Calculated properties

* PdCu (R-3m): r²SCAN volume 13.4 Å^3/atom [experiment: PdCu (Pm-3m): volume 13.34 Å³/atom (diffraction)]
* La5Ru2Au (Fmmm): HSE06 mean density of states in a window of roughly ±0.4 eV centred on EF 0.741 states/eV per atom